Calculated properties

Within DFT (PBE), the (10-10) surface of Be2GaTi3 [P-3m1] (11.0 Å film) is found to have an electronic density of states near the Fermi level (within about 0.2 eV) of 1.051 states/eV per atom.

The (010) surface of Pd2GeSi [Pmc21] (12.5 Å film) was studied in DFT (PBE), where its electronic density of states near the Fermi level (within about 0.2 eV) equals 0.430 states/eV per atom.

Experimentally, Co (P63/mmc) has an ordered moment of 1.71 μB (powder, for Co). Within LDA (VWN), hcp Co [P63/mmc] is found to have an electronic density of states near the Fermi level (within about 0.2 eV) of 0.867 states/eV per atom, an average Fermi velocity of 3.699 10⁵ m/s, a spin polarisation near the Fermi level of -55.70 % and a largest local magnetic moment (spin contribution) of 1.586 μ_B.

The (100) surface of ZrSnTe [P4/nmm] (4.1 Å film) was studied in DFT (PBEsol) (remark: doubtful), where its electronic density of states near the Fermi level (within about 0.2 eV) equals 0.739 states/eV per atom.

Within DFT (PBEsol), WTa [No. 35] is found to have an electronic density of states near the Fermi level (within about 0.2 eV) of 0.718 states/eV per atom.

The (100) surface of TiMoGe2Si2 [C2] (6.3 Å film) was studied in DFT (PBEsol), where its electronic density of states near the Fermi level (within about 0.2 eV) equals 0.697 states/eV per atom.

Within DFT (r2SCAN), the (110) surface of B2 TiRu [Pm-3m] (12.9 Å film) is found to have an electronic density of states near the Fermi level (within about 0.2 eV) of 0.569 states/eV per atom.

Within DFT (PBE), the (110) facet of β-brass (ZnCu) (8.4 Å thick film) is found to have an electronic density of states near the Fermi level (within about 0.2 eV) of 0.367 states/eV per atom.

Within DFT (PBEsol), hcp zinc(0001) surface [No. 194] (20.9 Å thick film) is found to have an electronic density of states near the Fermi level (within about 0.2 eV) of 0.190 states/eV per atom.

The (11-20) surface of AuPdSn2 [P-3m1] (8.4 Å film) was studied in DFT (PBE), where its electronic density of states near the Fermi level (within about 0.2 eV) equals 0.548 states/eV per atom.

The (100) surface of YRh2Si2 [I4/mmm] (6.0 Å film) was studied in DFT (PBEsol), where its electronic density of states near the Fermi level (within about 0.2 eV) equals 0.579 states/eV per atom.

Within DFT (PBE), the (101) surface of LaMn2Si2 [I4/mmm] (11.3 Å film) is found to have an electronic density of states near the Fermi level (within about 0.2 eV) of 0.771 states/eV per atom, a spin polarisation near the Fermi level of -13.62 % and a largest local magnetic moment (spin contribution) of 2.793 μ_B.

Within DFT (PBE), NiPdSi₂ [No. 31] is found to have an electronic density of states near the Fermi level (within about 0.2 eV) of 0.265 states/eV per atom.

CuAl7 [Pmmm] was studied in DFT (PBEsol), where its electronic density of states near the Fermi level (within about 0.2 eV) equals 0.392 states/eV per atom.

Within DFT-LDA, a 2D form of ordered HfTe₀.₅Se₁.₅ [No. 164] (1 ML) (remark: doubtful) is found to have an electronic density of states near the Fermi level (within about 0.2 eV) of 0.102 states/eV per atom.

A (110) film of CoSi (about 10 Å thick, with Ni for the outermost Co) was studied in DFT-LDA, where its electronic density of states near the Fermi level (within about 0.2 eV) equals 0.779 states/eV per atom, its spin polarisation near the Fermi level equals -9.31 % and its largest local magnetic moment (spin contribution) equals 0.126 μ_B.

Zn₂Cu₅(001) surface [No. 12] (11.6 Å thick film) was studied in DFT (PBEsol), where its electronic density of states near the Fermi level (within about 0.2 eV) equals 0.337 states/eV per atom.

BiAgOTe(100) surface [No. 129] (6.1 Å thick film) was studied in DFT (PBE) (remark: doubtful), where its electronic density of states near the Fermi level (within about 0.2 eV) equals 0.102 states/eV per atom.

Al₄PtCoRu₂(110) surface [No. 123] (10.5 Å thick film) was studied in BLYP, where its electronic density of states near the Fermi level (within about 0.2 eV) equals 0.550 states/eV per atom.

Within r2SCAN+rVV10, SnSiS₂Te₂ [No. 6] is found to have an electronic density of states near the Fermi level (within about 0.2 eV) of 0.317 states/eV per atom.

The (11-20) surface of HfNb2VC4 [R3m] (4.7 Å film) was studied in DFT (PBE), where its electronic density of states near the Fermi level (within about 0.2 eV) equals 0.571 states/eV per atom.

Within DFT (r2SCAN), AlZr₂N MAX phase(101̄0) surface (11.3 Å thick film) is found to have an electronic density of states near the Fermi level (within about 0.2 eV) of 0.615 states/eV per atom.

The (100) surface of Ru2CoAl3 [Cmmm] (4.1 Å film) was studied in DFT (r2SCAN), where its electronic density of states near the Fermi level (within about 0.2 eV) equals 1.149 states/eV per atom.

Within revPBE, a (111) film of CoSi2 (about 12 Å thick, with V for the outermost Si) (remark: doubtful) is found to have an electronic density of states near the Fermi level (within about 0.2 eV) of 0.435 states/eV per atom.

Within DFT-LDA, a 2D form of MoTaS₄ [No. 12] (1 ML) is found to have an electronic density of states near the Fermi level (within about 0.2 eV) of 0.456 states/eV per atom.

Within DFT (PBE), FeMnB₈ [No. 10] (remark: doubtful) is found to have an electronic density of states near the Fermi level (within about 0.2 eV) of 0.190 states/eV per atom and a spin polarisation near the Fermi level of -12.38 %.

Within PBEsol+D3, a 2D form of ordered Sn₁.₅Ge₁.₅H is found to have an electronic density of states near the Fermi level (within about 0.2 eV) of 0.050 states/eV per atom.

Within LDA (VWN), the (100) surface of CoFe [Cmmm] (6.9 Å film) is found to have an electronic density of states near the Fermi level (within about 0.2 eV) of 1.147 states/eV per atom, a spin polarisation near the Fermi level of -71.56 % and a largest local magnetic moment (spin contribution) of 2.857 μ_B.

Within revPBE, a (101̄0)-oriented film of Sn₂CuAu (around 7 Å in thickness) is found to have an electronic density of states near the Fermi level (within about 0.2 eV) of 0.527 states/eV per atom.

Within vdW-DF-cx, fcc titanium(111) surface (14.2 Å thick film) is found to have an electronic density of states near the Fermi level (within about 0.2 eV) of 1.891 states/eV per atom.

The (100) surface of AuCu2Sn [Ama2] (4.4 Å film) was studied in PW91, where its electronic density of states near the Fermi level (within about 0.2 eV) equals 0.443 states/eV per atom.

rutile vanadium dioxide(100) surface [No. 136] (4.6 Å thick film) was studied in DFT (PBEsol), where its electronic density of states near the Fermi level (within about 0.2 eV) equals 0.388 states/eV per atom, its spin polarisation near the Fermi level equals 97.00 % and its largest local magnetic moment (spin contribution) equals 1.020 μ_B.